Computed values

Sr3CaZn2N4 (Amm2) by PBEsol -> density 4.528 g/cm³, mean distance to the nearest neighbour 2.084 Å, lattice constant a 5.328 Å, lattice constant b 5.335 Å, lattice constant c 12.64 Å, mean distance from Ca to its 5 nearest neighbours 2.616 Å
orthorhombic Sn₂SSe (Pmc2₁), ultrathin sheet, 3 monolayers by rev-vdW-DF2 -> hole mass (harmonic mean over directions) 0.307 m_e
trigonal InGaN₂ (P3m1), C replacing N (next to 1 Ga and 3 In), 1 out of 18 by PBE (remark: doubtful: the moment doesn't fit the electron count, so bands are partly filled on this k-mesh) -> computed gap between filled and empty levels 0.000 eV, computed widest gap near the Fermi level 0.363 eV; vs observed: In0.5Ga0.5N (alloy, wurtzite, P63mc): band gap 1.75 eV (film, 295 K, optical absorption)
wurtzite BeO (101̄0), t_film = 18.7 Å by PW91 -> electron affinity 1.39 eV; vs observed: BeO (P63mc): electron affinity 1.5 eV
rhombohedral YAlN₂ (112̄0) (R3̄m), t_film = 4.8 Å by LDA -> electron affinity 3.19 eV
AgBiO2 (Pmc21), (110) surface, 3.5 Å film by PBE -> electron affinity 2.09 eV
MnP-type RhGe (100), t_film = 5.7 Å by r²SCAN -> work function 4.87 eV
monoclinic MgHg₂Zn₃S₆ (Cm), neutral interstitial Zn, relative to the pure elements, supercell of 24 atoms by PBE+D3 (remark: doubtful: it includes the strain energy of another functional's geometry) -> defect formation energy 1.04 eV
tetragonal PbSn₄Te₅ (110) (I4/mmm), t_film = 12.9 Å by HSE06 -> ionization energy 4.38 eV
monoclinic Ga₂Al₂GeO₈ (C2/m) by r²SCAN -> lattice constant a 11.92 Å, lattice constant b 2.943 Å, lattice constant c 9.283 Å, density 4.910 g/cm³, mean distance to the nearest neighbour 1.840 Å, β of the conventional cell 125.1 °
MgZnSc2Al2O8 (Imm2) by PBE (remark: doubtful: it includes the strain energy of another functional's geometry) -> energy of formation -2.89 eV/atom
monoclinic AlIn₂Ga₃N₆ (Cm) by LAK (remark: doubtful: it includes the strain energy of another functional's geometry) -> energy of mixing from AlIn5N6 and AlGa5N6 in the P31m structure 53.48 meV/atom
Cd3SSeTe (P3m1), neutral Cd interstitial, 24-atom cell, from the pure elements by PBE+D3(BJ) (remark: doubtful: it includes the strain energy of another functional's geometry) -> defect formation energy 1.69 eV
Al2SeS (Pmn21), (100) surface, 7.5 Å film by HSE06@PBE -> ionization energy 5.70 eV
ScInN2 (C2/m), (010) surface, 8.1 Å film by PBEsol -> work function 4.26 eV
orthorhombic Y₂Sc₂In₂GaN₇ (Imm2) by PBEsol (remark: doubtful) -> mean electronic relative permittivity 9.966, long-wavelength refractive index (mean over directions) 3.157
luzonite-type InGa₃P₄ by PET-MAD-S 1.6+D3(BJ) (machine-learned potential) -> bulk modulus 78 GPa
trigonal Ga₂AlP₃ (112̄0) (P3m1), t_film = 3.9 Å by PBEsol -> mean distance to the nearest neighbour 2.285 Å, distance between the film's outermost nuclei 2.353 Å, shortest distance between two atoms 2.279 Å
In2TeS (Pmn21), (100) surface, 8.4 Å film by PBE (remark: doubtful: it includes the strain energy of another functional's geometry) -> surface energy 0.21 J/m2
trigonal HgCd₂S₂Se (112̄0) (P3m1), t_film = 8.4 Å by PBEsol -> ionization energy 5.75 eV
2H-MoSe2 (P63/mmc), Nb substituting for Mo, under +3% of biaxial strain in the (0001) plane, 25% Nb by revPBE (remark: doubtful) -> net spin moment of the cell 0.198 μB, largest spin moment on one atom 0.115 μB
Na4Br3F (Pm-3m) by vdW-DF-cx -> computed band gap 4.39 eV
monoclinic TaNbO₅ (Cm), neutral Ta monovacancy, calculated in a cell of 28 atoms by PBE -> computed widest gap near the Fermi level 1.086 eV, computed gap between filled and empty levels 0.000 eV
NaSr2O6Cl (Fm-3m) by PBEsol -> lattice constant a 7.728 Å, density 4.745 g/cm³, mean distance to the nearest neighbour 1.941 Å, mean distance from Sr to its 12 nearest neighbours 2.744 Å